ordered Zr₀.₅Ti₀.₅N (P4/mmm), -1% biaxial strain in the (110) plane by SevenNet-l3i5 (machine-learned potential) => mean atomic volume 10.9 A^3/atom
TaNbN (P4/nmm), -1.6% uniaxial strain along [110] by SevenNet-0 (machine-learned potential) (remark: doubtful: it relaxed to a cell whose proportions differ from the given one's by over 8%) => E(ε) − E(0) 1.769 meV per atom, axial stress under uniaxial loading (tensile positive) -2.624 GPa
Zr₂AlC MAX phase (P6₃/mmc), -3% biaxial strain in the (0001) plane by PBEsol => mean atomic volume 16.3 A^3/atom
W₇Re (P4̄m2) by r2SCAN (remark: doubtful) => DOS within ~0.2 eV of EF 0.461 states/eV per atom
CSi₃O₈ (R3m) by MACE-MPA-0 (machine-learned potential) => lowest zone-centre optic mode frequency (negative when imaginary) -203.2 cm-1
B3 AlSb by rSCAN => mean atomic volume 29.4 A^3/atom; vs observed: volume 28.86 Å³/atom (diffraction)
K₄AgAuBi₂ (C2/m), -1% biaxial strain in the (100) plane by PBE => electron band mass 0.21 m_0
ordered In₀.₂Ga₀.₆Al₀.₂Sb (Imm2) by MACE-MPA-0 (machine-learned potential) (remark: without LO-TO splitting) => highest phonon wavenumber at q = 0 (without LO–TO splitting) 287 cm-1
SnAl₂HfO₆ (P4/mmm) by MACE-MPA-0+D3(BJ) (machine-learned potential) => Voigt–Reuss–Hill shear modulus 120.3 GPa, Hill-averaged Young's modulus 300.5 GPa, elastic constant C11 327.8 GPa, elastic constant C12 146.3 GPa, elastic constant C13 126.3 GPa, elastic constant C33 345.8 GPa
LuNaSSe (I41md) by r2SCAN+D3(BJ)-ATM => static εr 17.0
TiTaRu₂ (Fm3̄m), at 12 GPa by LDA (remark: without LO-TO splitting) => highest phonon wavenumber at q = 0 (without LO–TO splitting) 237 cm-1
SbI₃Cl₈ (P1̄), -0.5% uniaxial strain along [100] by MACE-MPA-0+D3(BJ) (machine-learned potential) => E(ε) − E(0) 0.037 meV per atom, axial stress under uniaxial loading (tensile positive) -0.072 GPa
ordered RuBr₁.₅I₁.₅ (Amm2), +1.6% biaxial strain in the (100) plane by PBE => DOS within ~0.2 eV of EF 0.787 states/eV per atom
B2 RuAl (Pm3̄m), at 6 GPa by r2SCAN => a-axis length 2.958 Å, theoretical density 8.219 g/cc, nearest-neighbor distance averaged over all atoms 2.561 Å, shortest Al–X distance (X in the first shell) 2.561 Å, longest Al–X distance (X = first-shell neighbor) 2.561 Å, relative volume change -2.519 %; vs observed: RuAl (Pm-3m) at ambient pressure: a = 2.992 Å (diffraction); RuAl (B2, Pm-3m) at ambient pressure: density 7.95 g/cm³
V₂O₅ (I4/mmm) by r2SCAN => mean atomic volume 15.2 A^3/atom; vs observed: V2O5 (Pmmn): volume 12.65 Å³/atom (diffraction)
ordered BaHf₀.₇₅Zr₀.₂₅S₃ (P1̄) by r2SCAN => electron band mass 0.32 m_0
GeHf₂O₆ (C222) by PBE => mean atomic volume 22.6 A^3/atom
TiCo₂Mn (Fm3̄m) by LDA => mean atomic volume 11.4 A^3/atom
Hf₃TiCN₃ (P4mm), -2% biaxial strain in the (110) plane by PBE => DOS within ~0.2 eV of EF 0.311 states/eV per atom, E(ε) − E(0) 18.93 meV per atom, average in-plane normal stress (+ tensile, − compressive) -13.75 GPa
Ca₃ZrCAs₂ (P6̄m2) by r2SCAN => E_form -0.69 eV per atom
LiAlSbNbO₆ (Pm) by MACE-MPA-0+D3(BJ) (machine-learned potential) => E_form -2.42 eV per atom
Hf₅Ge₃ (P6₃/mcm), -1% biaxial strain in the (10-10) plane by PBE => mean atomic volume 19.0 A^3/atom
Al2AsP (R-3m) by PBE => ⟨ρλ⟩ (orientational average) 14.26 10⁻¹⁶ Ω m², resistivity–mean free path product in the basal plane 13.32 10⁻¹⁶ Ω m², ρλ along the c-axis 16.62 10⁻¹⁶ Ω m², VRH Poisson's ratio 0.277, polycrystalline longitudinal elastic wave velocity vl 6.392 km/s, shear sound speed (polycrystalline) 3.553 km/s
Cu₂CoAg (Pmmm) by PBE (remark: doubtful) => average vF 2.546 10⁵ m/s, largest on-site spin moment 1.571 Bohr magnetons